{"compound": "AlBNP", "space_group": "P3m1, no. 156", "system": "ε_[1-100] = -1%, uniaxial", "method": "DFT-PBEsol", "mean atomic volume [Å³ per atom]": 11.4}
{"compound": "RhRu2", "space_group": "P-3m1, no. 164", "method": "CHGNet 0.3.0 (machine-learned potential)", "mean atomic volume [Å³ per atom]": 14.1}
{"compound": "SnPtMgLi", "space_group": "F-43m, no. 216", "method": "DFT (LDA)", "mean atomic volume [Å³ per atom]": 16.0, "experiment": "volume 16.36 Å³/atom (diffraction)"}
{"compound": "cubic potassium tantalate", "system": "(001) in-plane biaxial strain of +2%", "method": "LAK", "mean atomic volume [Å³ per atom]": 13.3, "experiment": "unstrained KTaO3 (Pm-3m): volume 12.69 Å³/atom (298 K, diffraction)"}